PBEsol run on CdSiP2 in I-42d, +1% biaxial strain in the (100) plane (remark: without LO-TO splitting) finished: highest optical phonon frequency at Γ = 469 cm^-1
SOGGA run on RuRhP (ruthenium rhodium phosphide) in F-43m (remark: without LO-TO splitting) finished: highest optical phonon frequency at Γ = 361 cm^-1
N12 run on Mg2PN3 in Cmc21 (remark: without LO-TO splitting) finished: highest optical phonon frequency at Γ = 1001 cm^-1
vdW-DF3-opt1 run on GeSb2S2Te2 in R3m (remark: without LO-TO splitting) finished: highest optical phonon frequency at Γ = 240 cm^-1
GFN1-xTB (tight binding) run on delta′-dititanium nitride (remark: without LO-TO splitting) finished: highest optical phonon frequency at Γ = 326 cm^-1
r2SCAN+rVV10 run on Sn3GeSe4 in Pm, -0.75% uniaxial strain along [010] (remark: without LO-TO splitting) finished: highest optical phonon frequency at Γ = 212 cm^-1
LDA run on Sc2HfCu in P4/mmm (remark: without LO-TO splitting) finished: highest optical phonon frequency at Γ = 212 cm^-1
r2SCAN run on Rh8PdPt intermetallic in P4/m (remark: without LO-TO splitting) finished: highest optical phonon frequency at Γ = 231 cm^-1
r2SCAN run on t-lanthanum vanadate (remark: without LO-TO splitting) finished: highest optical phonon frequency at Γ = 884 cm^-1; vs observed: LaVO4 (P21/c): highest zone-centre phonon = 882 cm⁻¹ (single crystal, polarized Raman)
rev-vdW-DF2 run on rhombohedral molybdenum disulphide, -1.5% uniaxial strain parallel to [11-20] (remark: without LO-TO splitting) finished: highest optical phonon frequency at Γ = 459 cm^-1; vs observed: unstrained MoS2 (P63/mmc): highest zone-centre phonon = 470 cm⁻¹ (300 K, infrared reflectivity)
HSE06+D3 run on SnCl3Br in Pmn21, pressurized to 1.5 GPa (remark: without LO-TO splitting) finished: highest optical phonon frequency at Γ = 395 cm^-1
r2SCAN run on Tl2HSBr in P21/m (remark: without LO-TO splitting) finished: highest optical phonon frequency at Γ = 2620 cm^-1